KLaTi2O6 (Amm2)
functional: PBE0
calculated direct gap Eg,dir: 4.226 eV

tetragonal perovskite KNbO3
functional: PBE
calculated direct gap Eg,dir: 2.477 eV

TaNbV2O10 (Pm, no. 6)
functional: AM05
calculated direct gap Eg,dir: 1.881 eV

K2BaGeO4 (I-4)
functional: PBEsol
calculated direct gap Eg,dir: 2.980 eV

Sn2S3Te (C2, no. 5), under 1.5 GPa pressure
functional: r2SCAN
calculated direct gap Eg,dir: 1.591 eV

Sn3Ge3N8 (P-6, no. 174), (0001) in-plane biaxial strain of +1%
functional: HSE06@PBE
calculated direct gap Eg,dir: 1.595 eV

Rb3GaP2 (C2/c, no. 15), cell parameters taken from K3GaP2
functional: PBE0@PBE
calculated direct gap Eg,dir: 2.672 eV

Ge2Sc2STe4 (Cm, no. 8)
functional: HSE03
calculated direct gap Eg,dir: 1.467 eV

Pb2HfTiO6 (Pmm2, no. 25)
functional: LAK
calculated direct gap Eg,dir: 2.954 eV

GeSi2N4 (Cc, no. 9), (001) in-plane biaxial strain of +1%
functional: HSE06@PBE
calculated direct gap Eg,dir: 4.776 eV

K4ZnP2 (R-3m), +1% biaxial strain in the (0001) plane
functional: HSE06@PBE
calculated direct gap Eg,dir: 1.601 eV

BaSnP2O8 (P-3m1)
functional: HSE06@PBE
calculated direct gap Eg,dir: 5.674 eV
observed: BaSnP2O8 (C2/m): optical gap 3.65 eV (UV absorption edge, UV-Vis absorption)

BaSrTi2O6 (P4mm), -1.6% biaxial strain in the (001) plane
functional: LDA+SOC
calculated direct gap Eg,dir: 1.843 eV
observed: BaSrTi2O6 (alloy, Pm-3m): smallest direct gap 3.96 eV (film, optical transmittance)

Hg2ZnTe3 (C2, no. 5), +2% (001) biaxial strain, out-of-plane dimension fixed
functional: GW (G₀W₀@PBE)
calculated direct gap Eg,dir: 1.386 eV

GaAlN2 (P3m1, no. 156), (0001) in-plane biaxial strain of +3%
functional: PBEsol
calculated direct gap Eg,dir: 2.421 eV

Mo2Se3Te (P3m1, no. 156), uniaxial [0001] strain of +0.75%
functional: LDA
calculated direct gap Eg,dir: 1.098 eV
observed: Mo2Se3Te (alloy, P63/mmc): optical gap 1.42 eV (1 layer, photoluminescence peak)